First-principles data

Hf3ZrCN3 (Pm-3m, No. 221) / SG4 / formation energy: -1.72 eV/atom
delafossite ScCuO2 (R-3m, No. 166), -2.4% uniaxial strain parallel to [1-100] / r2SCAN+D3(BJ)-ATM / calculated band gap: 2.35 eV; vs measured: unstrained ScCuO2 (3-layer polytype, R-3m): optical gap = 3.88 eV (powder, UV-vis absorption spectra)